Simulation summary

PrPt [Pnma]
functional: r2SCAN+D4
lattice parameter a: 7.409 Å
cell length b: 4.592 Å
c-axis lattice parameter: 5.738 Å

Nb2CAs MAX phase [P63/mmc]
functional: PBE
remark: without LO-TO splitting
ω<sub>max</sub>(Γ): 601 cm-1

CaFeSi<sub>2</sub>O<sub>6</sub> hedenbergite
functional: PBE+D3
remark: of the electrons alone, at long wavelengths
refr. index: 3.87
optical birefringence: 4.22
lab value: refractive index 1.73 (hedenbergite (clinopyroxene), at 589 nm, anisotropic crystal), size of the birefringence 0.025 (hedenbergite, single crystal, at 589 nm, natural mineral, gamma minus alpha)

orthorhombic perovskite NaMgF<sub>3</sub>
functional: BLYP
formation energy per atom: -3.39 eV atom⁻¹
lab value: formation enthalpy -1716 kJ/mol (298 K)

tetragonal Cu2 O2 Sr1 [I4<sub>1</sub>/amd, tetragonal]
functional: PBE+D3
calculated E<sub>g</sub>: 1.77 eV
lab value: optical gap 3.3 eV (tetragonal, direct, approximate)

perovskite KNiF3 [Pm-3m]
functional: r2SCAN0
lattice parameter a: 3.984 Å
lab value: a = 4.01 Å (perovskite)

α-Zn3P2 [P42/nmc]
functional: PBE+D3
V/N: 18.0 Å³/atom
lab value: volume 18.59 Å³/atom (diffraction)

Zr2Co [I4/mcm]
functional: r²SCAN
formation energy per atom: -0.17 eV atom⁻¹
lab value: formation enthalpy -79.3 kJ/mol (by direct synthesis calorimetry)

carlinite (Tl<sub>2</sub>S), on the r2SCAN+rVV10 structure
functional: PBEsol-1/2
calculated minimum direct band gap: 2.00 eV
lab value: band gap 1.12 eV (anti-CdI2-type superstructure, optical absorption)

CdI2-type NiTe<sub>2</sub>
functional: LDA
net spin moment: 0.00 μ_B/atom

orthorhombic Ba1 O8 Se1 V2 [Pnma, orthorhombic]
functional: r²SCAN
V/N: 14.2 Å³/atom
lab value: volume 14.02 Å³/atom (296 K, diffraction)

α-CoI<sub>2</sub> [P-3m1, trigonal], on the r2SCAN+U+rVV10 structure
functional: G₀W₀@r2SCAN+U
calculated minimum direct band gap: 3.31 eV

tetragonal La2 O2 Te1 [I4/mmm, tetragonal]
functional: r2SCAN+D4
formation energy per atom: -3.34 eV atom⁻¹

orthorhombic CaSiN<sub>2</sub>, on the r2SCAN structure
functional: evGW0
calculated E<sub>g</sub>: 5.58 eV
lab value: optical gap 4.16 eV (orthorhombic, approximate value, diffuse reflection spectrum)

Li2GeO3 [Cmc21]
functional: PBEsol
remark: the highest polar mode's
TO(Γ) frequency: 785 cm-1

yellow-phase CsSnI<sub>3</sub>
functional: vdW-DF-cx
calculated minimum direct band gap: 2.06 eV

rutile TiO<sub>2</sub>, on the r2SCAN structure
functional: HSE06
remark: on the structure from r²SCAN, of the electrons alone, at long wavelengths
refr. index: 2.46
optical birefringence: 0.207
lab value: refractive index 2.8 (rutile, powder, filler pigment), size of the birefringence 0.287 (rutile, mean value)

monoclinic F5 Mo1 [C2/m, monoclinic]
functional: r2SCAN+rVV10
energy required to separate the solid into free neutral atoms: 4.44 eV atom⁻¹

Ca12Al14O33 [I-4], on the r2SCAN structure
functional: HSE06 with spin-orbit coupling
calculated E<sub>g</sub>: 3.16 eV
lab value: Ca12Al14O33 (C12A7, I-43d): band gap 7.0 eV

hexagonal Al1 Sc2 [P6<sub>3</sub>/mmc, hexagonal]
functional: MS2
V/N: 21.2 Å³/atom

triclinic K<sub>2</sub>Mn(SO<sub>4</sub>)<sub>2</sub>·2H<sub>2</sub>O [P-1, triclinic]
functional: AM05
remark: in its own antiferromagnetic order
net spin moment: 0.00 μ_B/atom

xenotime YbPO<sub>4</sub>
functional: AM05
V/N: 11.8 Å³/atom
lab value: volume 11.52 Å³/atom (diffraction)

TiBe12 [I4/mmm]
functional: HSE06+D3
bulk modulus K: 143 GPa
lab value: bulk modulus 136 GPa (ceramic, ultrasonic velocity)

La3LuSe6 [Pnnm]
functional: PBE
lattice parameter a: 14.770 Å
cell length b: 17.812 Å
c-axis lattice parameter: 4.192 Å
lab value: a = 14.62, b = 17.574, c = 4.154 Å (single crystal, 193 K, single-crystal X-ray diffraction, on the paper's own axes)